Simulation summary

GGA-PBE predicts that marcasite-type nickel diarsenide has a volume per atom of 16.9 Å³/atom. In experiments on NiAs2 (Pnnm), the volume is 16.29 Å³/atom (diffraction).

LDA predicts that P substituting for Si (site 2 of 3) in 6H-SiC in P63mc (1 in 24) (remark: doubtful) has a total spin magnetic moment of the cell of 0.006 μB and a largest on-site spin moment of 0.000 μB.

GGA-PBEsol gives a (100)-oriented ScBSe<sub>3</sub> surface in I-4m2 (5.4 Å film) a mean nearest-neighbour (NN) spacing of 2.226 Å, a slab thickness between the outermost nuclei of 3.954 Å and a minimum nearest-neighbour distance of 1.674 Å.

LDA predicts that a (010)-oriented Co<sub>2</sub>AsSb surface in Cm (5.5 Å film) has a workfunction of 4.78 eV.

GGA-PBE predicts that a (110)-oriented MoWSi<sub>4</sub> surface in C2/m (11.9 Å film) has a N(E) within ~0.2 eV of E<sub>F</sub> of 0.448 states/eV per atom.

GGA-PBE gives germanium substituting for arsenic in NiCuSrAs<sub>2</sub> in I-4m2 (1 in 10) a ΔE<sub>sub</sub> of 0.29 eV.

SevenNet-l3i5 (machine-learned potential) predicts that InGa2AlSb3As in Cm has a volume per atom of 29.8 Å³/atom.

GGA-PBEsol gives a (0001)-oriented ilmenite-type cobalt(II) titanate surface (13.8 Å film) a surface energy per unit area of 0.90 J m⁻².

PET-OMAD-S (machine-learned potential) gives antimony substituting for sulfur (next to 2 Cd and 2 Hg) in HgCd<sub>3</sub>S<sub>2</sub>Se<sub>2</sub> in Pmm2 (1 in 8) a ΔE<sub>sub</sub> of 1.75 eV.

GGA-PBEsol gives OsSr<sub>2</sub>H<sub>6</sub> in Fm-3m an a-axis lattice constant of 7.545 Å, a mass density of 5.745 g/cm³, a mean nearest-neighbour (NN) spacing of 1.936 Å and an average bond length from Sr to its 12 closest atoms of 2.672 Å.

GGA-PBE gives a (11-20)-oriented In<sub>2</sub>PSb surface in P3m1 (6.7 Å film) an ionization energy of 5.01 eV.

LDA gives InGa3Te4 in I422 a volume per atom of 27.1 Å³/atom.